[r²SCAN] AsBaIn (P3m1): volume = 33.1 Å³/atom
[GAM] Ba2Pb2P2O (I4/mmm): volume = 29.8 Å³/atom
[GGA-PBEsol] NbSi2TiY2 (P-4m2): volume = 20.0 Å³/atom
[r²SCAN] AuCu4In (F-43m): volume = 14.0 Å³/atom
[SevenNet-0+D3(BJ) (machine-learned potential)] AgGaP2SSe5 (P1): volume = 22.3 Å³/atom
[r2SCANh] MgCdTe2 (P-4m2), +2.4% biaxial strain in the (001) plane: volume = 34.7 Å³/atom
[TPSS] Au2Ge2Sr (I4/mmm): volume = 22.4 Å³/atom [measured: volume = 21.05 Å³/atom (diffraction)]
[GGA-PBEsol] HfCoZn (Cmcm), +0.75% uniaxial strain along [100]: volume = 14.6 Å³/atom
[MACE-MPA-0 (machine-learned potential)] CHf2Si (P63/mmc): volume = 15.6 Å³/atom
[r2SCAN-L] In5N4P (R3m): volume = 17.6 Å³/atom
[GGA-PBEsol] HfK2O6Ru (Fm-3m) (remark: doubtful): volume = 12.5 Å³/atom
[DFT-LDA] GeLi2Se3 (Imm2): volume = 22.3 Å³/atom
[HSE12] Ru3V2Zn (P4/mmm): volume = 13.2 Å³/atom
[r²SCAN] AuAgIn2O4 (P-6m2), at 4 GPa: volume = 14.3 Å³/atom
[r²SCAN] BaMn2Sn2 (I4/mmm): volume = 26.6 Å³/atom
[DFT-LDA] L21 HfPd2Sn, +0.8% equibiaxial strain in (001): volume = 16.8 Å³/atom
[DFT-LDA] GeRuV (P-6m2): volume = 13.5 Å³/atom
[HSE] Pb4SnSe3Te2 (R3m): volume = 31.0 Å³/atom
[r²SCAN] CsCl-type HgLi: volume = 18.3 Å³/atom [measured: volume = 17.76 Å³/atom (diffraction)]
[GFN1-xTB (tight binding)] Sn5Ge2Si3 (Imm2), -0.8% biaxial strain in the (100) plane: volume = 27.5 Å³/atom
[r²SCAN] BeS2Se2Zn3 (R3m): volume = 19.8 Å³/atom
[optB88-vdW] HfSiTa (P4/nmm): volume = 17.9 Å³/atom
[DFT-LDA] SrCaMgAsP (Cmc21): volume = 24.1 Å³/atom
[DFT-LDA] anatase titanium dioxide: volume = 11.1 Å³/atom [measured: volume = 12.01 Å³/atom (diffraction)]
[rVV10] ClHSZr (R3m), uniaxially strained by +1.2% along [1-100]: volume = 17.4 Å³/atom
[DFT-LDA] Cs2SnTe4Zn2 (C2/m): volume = 33.4 Å³/atom
[r2SCAN+SOC] η-Hf3N2 (R-3m): volume = 13.8 Å³/atom
[r2SCAN+rVV10] InGa5Bi6 (P3m1): volume = 32.6 Å³/atom
[optB88-vdW] AuRbS (Cmcm): volume = 30.0 Å³/atom [measured: volume = 29.63 Å³/atom (diffraction)]
[GGA-PBEsol] Mo4Nb3Ta (Pmmm), uniaxially strained by +1.6% along [010]: volume = 16.4 Å³/atom
[MS-B86bl] AlRuSc2 (P4/mmm), at 1.5 GPa: volume = 17.9 Å³/atom
[r²SCAN] In2O6Zn3 (R3m), -1.5% equibiaxial strain in (0001): volume = 12.5 Å³/atom